Simulation summary

In₃GaTe₂Se₂ in P3m1, Ge_{In} center (next to 1 In and 3 Se), 1 out of 12 / PBE+D3(BJ) / a: 4.114 Å / c: 16.63 Å / average bond length at the dopant site (4 nearest neighbors): 2.628 Å / relative change in volume per atom: -0.469 %
Hf₂Se₃Te in P3m1, S_{Se} center (site 3 of 3), 1 out of 12 / PBE+D3(BJ) / a: 3.734 Å / c: 12.47 Å / average bond length at the dopant site (3 nearest neighbors): 2.544 Å / relative change in volume per atom: -0.623 %
WMo₃S₈ in P6̄m2, Nb_{W} center, 1 out of 4 / PBE+D3(BJ) / a: 3.163 Å / c: 23.99 Å / average bond length at the dopant site (6 nearest neighbors): 2.431 Å / relative change in volume per atom: 0.099 %
ScInAlN₃ in P3m1 / DFT (PBEsol) / a: 3.122 Å / c: 7.612 Å / D_calc: 5.913 g/cm³ / mean distance to the closest neighbouring atom: 2.171 Å / average distance from In to its 6 nearest neighbors: 2.291 Å
In₂SeS in P3m1 / PBE+D3(BJ) / a: 3.959 Å / c: 32.68 Å / D_calc: 5.102 g/cm³ / mean distance to the closest neighbouring atom: 2.598 Å / avg. interlayer spacing: 8.170 Å
CrTaN₂ in Cm / DFT (PBEsol) (remark: not the ground state) / a: 4.137 Å / lattice parameter b: 4.137 Å / c: 5.502 Å / D_calc: 9.900 g/cm³ / mean distance to the closest neighbouring atom: 2.059 Å / conventional unit cell angle β: 111.6 degrees
β-GaSe in P63/mmc, Cl substituting for Se, under +2.4% of biaxial strain in the (0001) plane, 1 in 16 / PBE+D3(BJ) / a: 3.868 Å / c: 15.79 Å / average bond length at the dopant site (3 nearest neighbors): 2.614 Å / relative change in volume per atom: -0.423 %
manganese aluminium boride MAB phase in Cmmm / DFT (PBE) / a: 2.891 Å / lattice parameter b: 11.08 Å / c: 2.829 Å [experiment: a = 2.92, b = 11.08, c = 2.89 Å (diffraction, on the paper's own axes)]
WMoS₄ in P6̄m2, Sb_{Mo} center, +2.25% equibiaxial strain parallel to (0001), Sb doping level 11.1% / PBE+D3(BJ) / a: 3.223 Å / c: 11.99 Å / average bond length at the dopant site (6 nearest neighbors): 2.547 Å / relative change in volume per atom: -0.342 %
NaLiNb₂O₆ in R3, F_{O} center (3-fold site), 1 out of 24 / DFT (PBEsol) / a: 5.355 Å / c: 13.78 Å / average bond length at the dopant site (3 nearest neighbors): 2.218 Å / relative change in volume per atom: 0.767 %
titanium monoaluminide in P6̄m2 / DFT (PBEsol) / a: 2.846 Å / c: 4.623 Å
GdCuAl₃ in I4mm / DFT (PBEsol) / a: 4.131 Å / c: 10.56 Å / D_calc: 5.562 g/cm³ / mean distance to the closest neighbouring atom: 2.514 Å / shortest interatomic contact: 2.326 Å [experiment: a = 4.141, c = 10.623 Å (single crystal, single-crystal X-ray diffraction)]
Cd₄ZnTe₅ in R3m / r2SCAN meta-GGA / a: 4.571 Å / c: 56.22 Å / D_calc: 5.648 g/cm³ / mean distance to the closest neighbouring atom: 2.780 Å / shortest interatomic contact: 2.648 Å
Hf₃ZrO₈ in I4̄2m, Ta_{Hf} center (site 2 of 2), 1 out of 12 / DFT (PBE) / a: 5.089 Å / c: 10.47 Å / average bond length at the dopant site (4 nearest neighbors): 2.006 Å / relative change in volume per atom: -0.076 %
HfTi3N2 in Amm2 / DFT (PBEsol) / a: 3.065 Å / lattice parameter b: 6.950 Å / c: 7.210 Å / D_calc: 7.570 g/cm³ / mean distance to the closest neighbouring atom: 2.089 Å / shortest interatomic contact: 2.069 Å
NaBi in P4/mmm, Ge_{Bi} center, 12.5% Ge doping / DFT (PBE) / a: 3.422 Å / c: 4.899 Å / average bond length at the dopant site (12 nearest neighbors): 3.409 Å / relative change in volume per atom: -1.457 %
Sb₄Se₃Te₃ in C2/m / DFT (PBE) / a: 21.11 Å / lattice parameter b: 4.212 Å / c: 7.230 Å / D_calc: 5.744 g/cm³ / mean distance to the closest neighbouring atom: 2.897 Å / conventional unit cell angle β: 95.59 degrees
Al₂PSb in Cm / DFT (PBE) / a: 13.69 Å / lattice parameter b: 4.143 Å / c: 7.189 Å / D_calc: 3.419 g/cm³ / mean distance to the closest neighbouring atom: 2.464 Å / conventional unit cell angle β: 100.1 degrees
GeSi₂ in P3̄m1 / DFT (PBEsol) / a: 3.904 Å / c: 9.541 Å / D_calc: 3.396 g/cm³ / mean distance to the closest neighbouring atom: 2.366 Å / smallest separation between two non-hydrogen atoms: 2.352 Å
Ca₃SiN in Pm3̄m / r2SCAN meta-GGA / a: 4.783 Å / D_calc: 2.463 g/cm³ / mean distance to the closest neighbouring atom: 2.590 Å / average distance from Si to its 12 nearest neighbors: 3.382 Å
NaNbWO₆ in R3 / DFT (PBE) / a: 5.497 Å / c: 13.65 Å
HfTi₂N₃ in P3̄m1, Zr_{Hf} center, 25% Zr doping / DFT (PBEsol) / a: 3.056 Å / c: 14.91 Å / average bond length at the dopant site (6 nearest neighbors): 2.240 Å / relative change in volume per atom: 0.323 %
GaAl₅Sb₆ in P3m1, Si_{Al} center (site 1 of 5), 1 out of 15 / r2SCAN meta-GGA / a: 4.381 Å / c: 21.29 Å / average bond length at the dopant site (4 nearest neighbors): 2.664 Å / relative change in volume per atom: 0.195 %
W₄S₅Te₃ in Cm / PBE+D3(BJ) / a: 26.50 Å / lattice parameter b: 3.281 Å / c: 5.617 Å